First-principles data

Q: What does PBE+D4 give for the (010) Bi$_{3}$SbS$_{2}$Te$_{4}$ surface (#8) (4.2-Å-thick slab) (remark: doubtful: it includes the strain energy of another functional's geometry)?
A: The γ$_{surf}$ is 0.44 J/m².

Task: estimate the PBEsol result for the neutral scandium vacancy in ScInN$_{2}$ (#123) (32-atom supercell, referenced to the pure elements).
Answer: defect formation enthalpy ΔH$_{f}$ 8.94 eV

Task: estimate the PBEsol result for SnGeSTe (#160).
Answer: Voigt–Reuss–Hill shear modulus 29.66 GPa, Young's modulus E in the Hill approximation 73.14 GPa, C$_{11}$ 98.28 GPa, C$_{12}$ 26.25 GPa and C$_{13}$ 30.21 GPa

Q: What does LDA give for the (010) InAl$_{5}$ surface (#12) (18.2-Å-thick slab)?
A: The workfunction is 4.18 eV.

Task: estimate the r2SCAN+D3(BJ) result for a tellurium dopant on a selenium site (site 2 of 3) in Ga$_{4}$Se$_{3}$S (#156) (sublattice concentration 1/12) (remark: doubtful: it includes the strain energy of another functional's geometry).
Answer: substitution energy E$_{sub}$ 0.75 eV

Task: estimate the PBE0@PBE result for the (11$\bar{2}$0) MgZnO$_{2}$ surface (#160) (8.1-Å-thick slab).
Answer: theoretical lowest direct band-gap energy E$_{dir}$ 4.548 eV
Measurements on MgZnO2 (alloy, P63mc) find a band gap of 4.5 eV (film).

Task: estimate the PBE result for the (0001) surface of Y$_{2}$O$_{3}$ (yttria) (#167) (14.9-Å-thick slab).
Answer: electron affinity 1.22 eV
Measurements on Y2O3 (Ia-3) find an electron affinity of 1.84 eV.

Q: What does r2SCAN give for the neutral silicon vacancy in stishovite (silica) (#136) (calculated in a cell of 24 atoms) (remark: doubtful: the moment doesn't fit the electron count, so bands are partly filled on this k-mesh)?
A: The net spin magnetization integrated over the cell is 3.861 μB and the highest spin moment of any atom is 0.507 μB.

Task: estimate the GLLB-SC result for a sheet of Sn$_{2}$SSe (#11) (2-layer).
Answer: hole conductivity effective mass (directional harmonic mean) 0.325 m₀

Task: estimate the PBEsol result for the (010) TlBiCl$_{4}$ surface (#65) (10.1-Å-thick slab).
Answer: γ$_{surf}$ 0.03 J/m²

Q: What does AM05 give for the (11$\bar{2}$0) Ta$_{2}$AsP surface (#187) (5.0-Å-thick slab)?
A: The workfunction is 4.31 eV.

Task: estimate the MACE-MPA-0 (machine-learned potential) result for a neutral Hg-on-Zn antisite (site 1 of 4) in HgZn4Te5 (Cm) (30-atom cell, from the pure elements).
Answer: defect formation enthalpy ΔH$_{f}$ 0.68 eV

Task: estimate the LDA result for a neutral interstitial hydrogen atom in wurtzite boron phosphide (supercell size: 72 atoms, chemical potential limit: P-rich).
Answer: defect formation enthalpy ΔH$_{f}$ 2.31 eV

Q: What does PET-OMat-S+D3(BJ) (machine-learned potential) give for Cd$_{2}$AsP$_{3}$ (#5)?
A: The cell volume per atom is 22.6 Å^3/atom.

Q: What does PBEsol give for CsRbCu$_{2}$O$_{4}$ (#38)?
A: The incompressibility is 35 GPa.

Q: What does r2SCAN give for the (10$\bar{1}$0) wurtzite cadmium telluride surface (#186) (15.9-Å-thick slab)?
A: The E$_{vac}$ − E$_{VBM}$ is 5.50 eV.
In the lab, CdTe (F-43m) shows an ionisation energy of 5.72 eV.

Q: What does r2SCAN+rVV10 give for the (0001) surface of Fe$_{2}$O$_{3}$ (iron(III) oxide) (#167) (4.4-Å-thick slab)?
A: The DOS near E$_{F}$ (about ±0.2 eV) is 0.480 states/eV per atom, the electron spin polarization in an energy window around E$_{F}$ is -98.12 % and the highest spin moment of any atom is 3.236 μB.

Task: estimate the PBEsol result for the neutral oxygen vacancy (site 2 of 2) in HfZrGe$_{2}$O$_{8}$ (#82) (24-atom supercell, referenced to the pure elements).
Answer: defect formation enthalpy ΔH$_{f}$ 4.01 eV

Q: What does LDA give for gray antimony (Sb)?
A: The cell volume per atom is 29.8 Å^3/atom.
Experiment gives it a volume of 30.21 Å³/atom (299 K, diffraction).

Task: estimate the PBEsol result for the (101) surface of Fe$_{2}$B (diiron boride) (#140) (4.8-Å-thick slab).
Answer: workfunction 4.45 eV
Experimentally, Fe2B (I4/mcm) has a work function of 3.3 eV.

Task: estimate the HSE06@PBE result for a lanthanum dopant on a zirconium site (site 1 of 2) in ZrSiC$_{2}$ (#156) (sublattice concentration 1/8).
Answer: theoretical HOMO-LUMO energy gap ΔE$_{HL}$ 0.619 eV, net spin magnetization integrated over the cell 1 μB and highest spin moment of any atom 0.178 μB

Q: What does r2SCAN give for the (010) HfW$_{2}$TiO$_{8}$ surface (#65) (10.3-Å-thick slab)?
A: The DOS near E$_{F}$ (about ±0.2 eV) is 0.476 states/eV per atom.

Q: What does PBE give for Sn substituting for As in SrFe2As2 (I4/mmm) (10% Sn) (remark: doubtful)?
A: The a-axis length is 4.033 angstrom, the c-axis lattice parameter is 11.36 angstrom, the doped-site bond distance d$_{avg}$, averaged over the 4 nearest neighbours is 2.504 angstrom and the relative change in mean atomic volume is 1.048 %.

Task: estimate the PBEsol result for the (110) surface of IrCoAl2 (P4/mmm) (4.1 Å film).
Answer: nearest-neighbor distance averaged over all atoms 2.460 angstrom, geometric slab thickness excluding atomic radii 2.359 angstrom and closest atom–atom distance 2.441 angstrom

Task: estimate the LDA result for LaAlGe (I41md) (remark: doubtful).
Answer: DOS near E$_{F}$ (about ±0.2 eV) 0.243 states/eV per atom

Task: estimate the HSE06@PBE result for InGaAl2N4 (#156).
Answer: theoretical largest eigenvalue gap in the neighborhood of the Fermi level 2.171 eV and theoretical HOMO-LUMO energy gap ΔE$_{HL}$ 2.171 eV

Task: estimate the revTPSS result for Ta$_{3}$CN$_{2}$ (#155).
Answer: DOS near E$_{F}$ (about ±0.4 eV) 0.435 states/eV per atom

Q: What does PBEsol give for the (010) orthorhombic cobalt ditelluride surface (#58) (9.4-Å-thick slab)?
A: The workfunction is 4.81 eV.

Q: What does MACE-MPA-0 (machine-learned potential) give for Ta$_{5}$VN$_{6}$ (#174)?
A: The enthalpy of formation is -0.98 eV atom⁻¹.

Q: What does PBE+D3(BJ) give for NaLiBa$_{5}$CaN$_{2}$ (#38) (remark: doubtful: it includes the strain energy of another functional's geometry)?
A: The enthalpy of formation is -0.32 eV atom⁻¹.

Q: What does r2SCAN give for the (11-20) surface of wurtzite GaAs (P63mc) (8.0 Å film) (remark: doubtful: it includes the strain energy of another functional's geometry)?
A: The γ$_{surf}$ is 0.62 J/m².
In the lab, GaAs (zinc-blende, F-43m) shows a surface energy of 0.86 J/m² ((110) face).

Q: What does PBE give for the (111) surface of CoCu2 (Fm-3m) (12.8 Å film) (remark: doubtful: the cells may differ in a second way, such as a distortion that only some of them made, so their differences needn't come from the stated change)?
A: The DOS near E$_{F}$ (about ±0.2 eV) is 1.150 states/eV per atom, the electron spin polarization in an energy window around E$_{F}$ is -72.74 % and the highest spin moment of any atom is 1.586 μB.